First-principles data

chalcopyrite As2GeMg | G0W0@r2SCAN (with r2SCAN's spin-orbit coupling added) | calculated difference between the direct and fundamental band gaps (G0W0+SOC): 0.00 eV
O25PTa9 in I-4, #82 | r2SCAN meta-GGA | ΔEf: -3.04 eV per atom
wurtzite BeO in P6_3mc, #186 | the RPA on formation and cohesion (on r2SCAN's orbitals) | ΔEf^RPA: -3.07 eV per atom | atomisation energy per atom within the random phase approximation (RPA): 5.90 eV per atom; vs experiment: formation enthalpy -611 kJ/mol (from combustion enthalpy of the element), cohesive energy 6.0403 eV per atom (hexagonal, 0 K)
antifluorite K2O, (331) face | r2SCAN meta-GGA | surface energy: 0.33 J m⁻²
In5PtTb in P4/mmm, #123 | r2SCAN meta-GGA | V/N: 23.3 Å³/atom
C4Ta3Y in Cmmm, #65 | r2SCAN meta-GGA | theoretical density: 11.74 g cm⁻³ | E_compound − E_competing phases: 35 meV atom⁻¹ | atomization energy per atom: 7.92 eV per atom | density of states at the Fermi level: 0.27 per eV per atom
As3Cs6In in P2_1/m, #11 | r2SCAN+rVV10 | ΔEf: -0.61 eV per atom
half-Heusler LiInSn in F-43m | r2SCAN meta-GGA | ΔEf: -0.27 eV per atom
pekovite (B2O8Si2Sr) | r2SCAN meta-GGA | ΔEf: -3.00 eV per atom
LiMgRbS2 in I-4m2, #119 | r2SCAN meta-GGA | rigidity modulus: 17 GPa | E: 42 GPa
MnAl5 in P-62m | r2SCAN with spin-orbit coupling in second variation | orbital moment mL of the most magnetic atom calculated with r²SCAN: 0.011 μB
Gd2O7Zr2 in Fd-3m, #227 | r2SCAN meta-GGA | rigidity modulus: 95 GPa | E: 242 GPa; vs experiment: shear modulus 92 GPa (ultrasonic pulse-echo), Young's modulus 236 GPa (ultrasonic pulse-echo)
Ga2Mn3O8 in C2/m, #12 | HSE06 hybrid DFT | calculated minimum vertical gap between the valence and conduction bands: 2.64 eV
PbSb2O6-type O6Sb2Sr in P-31m, #162 | r2SCANh | ΔEf: -2.08 eV per atom
Bi2CoFeO6 in P4mm, #99 | HSE06 hybrid DFT | ΔEf: -1.31 eV per atom
Al2MnSi in P4_2/mnm, #136 | r2SCAN meta-GGA | theoretical density: 3.76 g cm⁻³ | E_compound − E_competing phases: 88 meV atom⁻¹ | atomization energy per atom: 3.93 eV per atom
V4O5F7 in P1 | r2SCAN+U (remark: the magnetic order is undecided) | net spin moment: 0.19 μ_B/atom
MgSe3Zn2 in Cc, #9 | r2SCAN+rVV10 | theoretical density: 4.60 g cm⁻³ | E_compound − E_competing phases: 20 meV atom⁻¹ | atomization energy per atom: 3.24 eV per atom
ordered Cs0.5Li0.5Cl in P4/nmm, #129 | r2SCAN meta-GGA | V/N: 28.5 Å³/atom
BaCa2O3 in P-3m1, #164, (10-11) face | r2SCAN meta-GGA | surface energy: 0.64 J m⁻²
Cr4Si7Zr4 in I4/mmm, #139 | r2SCAN meta-GGA | rigidity modulus: 105 GPa | E: 250 GPa
Lu2MnSn2 in C2/m, #12, (001) face | r2SCAN meta-GGA | work function Φ: 3.88 eV
BaHgS2 in Pmc2_1, #26, (101) face | r2SCAN meta-GGA | surface energy: 0.49 J m⁻²
Ca4O11Ti4 in P1, #1 | PBEsol+DMFT at 600 K | relative DMFT spectral weight of the magnetic ions at the poorer gap edge (taken as 0 for no gap or a gap set by a wide band): 0.00 %
MgHg2Cd2Te5 in I-4m2 | HSE06 hybrid DFT | calculated minimum vertical gap between the valence and conduction bands: 1.05 eV | calculated fundamental gap including spin–orbit effects: 0.76 eV
Cr7(PO4)6 in P-1 | the RPA on the spins' coupling (on r2SCAN+U's orbitals) | RPA energy gain of ferromagnetic over antiparallel alignment: -17 meV per magnetic atom
BaO3Pu in Pnma, #62 | r2SCAN meta-GGA (remark: the magnetic order is undecided) | maximum local moment m_max: 3.56 μB | net magnetization: 0.55 T | min(E_non-FM) − EFM: 0.0 meV per magnetic atom
Mn3Ni in P63/mmc | r2SCAN meta-GGA | V/N: 13.0 Å³/atom
Na4O4V in P-1, #2 | r2SCAN meta-GGA | theoretical density: 2.81 g cm⁻³ | E_compound − E_competing phases: 11 meV atom⁻¹ | atomization energy per atom: 4.33 eV per atom
Hf3BN2 in Immm | r2SCAN meta-GGA | V/N: 12.3 Å³/atom
Li3MoO4 in P-1, #2 | HSE06 hybrid DFT | calculated Eg: 1.97 eV
F4InK in Cmcm, #63 | r2SCAN meta-GGA | V/N: 17.4 Å³/atom